With r2SCAN, we obtain for Au1 Co15 Ga16 (space group Fm-3m) a volume of 12.0 Å³/atom.
Calculations on Ir2 Ru3 V1 (space group Cmcm) with r2SCAN yield a volume of 13.6 Å³/atom.
With r²SCAN+rVV10, we obtain for Al2 Cd1 F8 (space group P4_2/n) a volume of 13.2 Å³/atom.
With r²SCAN+rVV10, we obtain for In2 K1 S4 Sc3 Se2 (space group C2/m) a volume of 23.4 Å³/atom.
With r²SCAN+rVV10, we obtain for LaPt6 (space group R-3m) a volume of 18.4 Å³/atom.
With r2SCAN, we obtain for magnesium tantalate (space group P4_2/mnm) a volume of 11.4 Å³/atom. Experimentally, it has a volume of 11.38 Å³/atom (diffraction).
Calculations on Pd4 Sb3 Sn1 (space group Imm2) with r2SCAN yield a volume of 20.4 Å³/atom.
With r²SCAN+U+rVV10, we obtain for Fe2 N4 O13 (space group Fdd2) a volume of 12.3 Å³/atom.
With r2SCAN, we obtain for Cd2 Ho1 Na1 O4 (space group Cmmm) a volume of 13.2 Å³/atom.
Calculations on Bi2 O6 S1 (space group C2/c) with r²SCAN+rVV10 yield a volume of 12.9 Å³/atom.
Calculations on Ag1 Lu1 Se2 (space group Pnma) with r2SCAN yield a volume of 24.5 Å³/atom.
With r2SCAN, we obtain for La1 Pd5 Si1 (space group P4/mmm) a volume of 17.2 Å³/atom.
Calculations on Co1 O9 Rb2 Si3 (space group P6_3/m) with r2SCAN yield a volume of 12.9 Å³/atom.
With r2SCAN, we obtain for KAlGe2P4 (space group I-4m2) a volume of 22.3 Å³/atom.
Calculations on Ni1 Te14 Zr7 (space group P-3) with r2SCAN yield a volume of 29.6 Å³/atom.
With r2SCAN, we obtain for iron palladium (space group P2/m) a volume of 13.8 Å³/atom.
Calculations on Cu2 F6 Ga2 S1 (space group Fd-3m) with r2SCAN yield a volume of 12.5 Å³/atom.
Calculations on Al1 Pt12 Sn11 Te12 (space group P1) with r²SCAN+rVV10 yield a volume of 22.9 Å³/atom.
Calculations on Ag5 Au2 In5 O48 S12 (space group P-1) with HSE06 yield a volume of 15.4 Å³/atom.
Calculations on Cd1 Hf1 O8 Rb4 Y2 (space group C2/m) with r²SCAN+rVV10 yield a volume of 16.1 Å³/atom.
With r²SCAN+rVV10, we obtain for arsenic telluride (space group Pnn2) a volume of 30.7 Å³/atom. In experiments on As2Te3 (C2/m), the volume is 28.35 Å³/atom (300 K, diffraction).
Calculations on lithium gallium telluride (space group R32) with r²SCAN+rVV10 yield a volume of 37.5 Å³/atom.
Calculations on Mg2 Pt23 Ti3 (space group P2/m) with r2SCAN yield a volume of 15.3 Å³/atom.
With r2SCAN, we obtain for Cr1 Fe2 Pt4 (space group P4/mmm) a volume of 14.2 Å³/atom.
With r2SCAN, we obtain for Cr1 Ge1 S3 Se1 Tl1 (space group P-1) a volume of 26.0 Å³/atom.
Calculations on O1 Se3 Si2 (space group P-4n2) with r2SCAN yield a volume of 25.1 Å³/atom.
With r²SCAN+rVV10, we obtain for Cd1 Hg2 (space group P6_3/mmc) a volume of 23.0 Å³/atom.
Calculations on Ca3N2 (space group C2/m) with r2SCAN yield a volume of 17.4 Å³/atom.
Calculations on Lu2 S10 Sr1 Y9 Zn2 (space group P4/nmm) with r2SCAN yield a volume of 21.9 Å³/atom.
Calculations on Hf2 Sb1 (space group P4/nmm) with PBEsol yield a volume of 21.3 Å³/atom.
With r2SCAN, we obtain for Pt2Ag2Hg (space group I4/mmm) (no spin) a volume of 16.9 Å³/atom.
Calculations on Al9 Gd6 N1 O23 Si1 (space group C2) with r2SCAN yield a volume of 11.1 Å³/atom.